{"formula": "EuPr2S4", "sg": "I-42d, no. 122", "xc": "PBE+U", "mean atomic volume [A^3/atom]": 23.6}
{"formula": "chromium nitride (CrN)", "sg": "I4/mmm, no. 139", "case": "biaxially strained by -1.5% in the (001) plane", "xc": "CHGNet 0.3.0 (machine-learned potential)", "elastic strain energy [meV/atom]": 2.247, "average in-plane normal stress (+ tensile, − compressive) [GPa]": -3.188}
{"formula": "InGa2Al3N6", "sg": "Cm", "case": "at 16 GPa", "xc": "DFT-PBE", "largest N–ligand distance in the first coordination shell [angstrom]": 2.082, "ΔV/V [%]": -7.616}
{"formula": "Cd4Zn3Se7", "sg": "Imm2, no. 44", "xc": "Stillinger-Weber (force field)", "frequency of the lowest Γ-point optical mode (negative values denote imaginary frequencies) [cm-1]": 47.20}
{"formula": "wurtzite SiGe", "sg": "P63mc, no. 186", "xc": "r2SCAN+SOC", "mean atomic volume [A^3/atom]": 21.4}
{"formula": "Mo2SSe2Te", "sg": "P21/m, no. 11", "case": "biaxially strained by +1.2% in the (001) plane", "xc": "PET-OMAD-S+D3(BJ) (machine-learned potential)", "mean atomic volume [A^3/atom]": 19.5}
{"formula": "gamma-nickel", "xc": "DFT (LDA)", "total magnetic moment per atom [μB per atom]": 0.60, "expt.": "saturation moment per atom = 0.6 μB (bulk value)"}
{"formula": "silica (SiO2)", "sg": "P6222, no. 180", "case": "uniaxially strained by -1.2% along [1-100]", "xc": "Vashishta (force field)", "mean atomic volume [A^3/atom]": 13.2, "expt.": "unstrained SiO2 (P6222): volume = 13.23 Å³/atom (diffraction)"}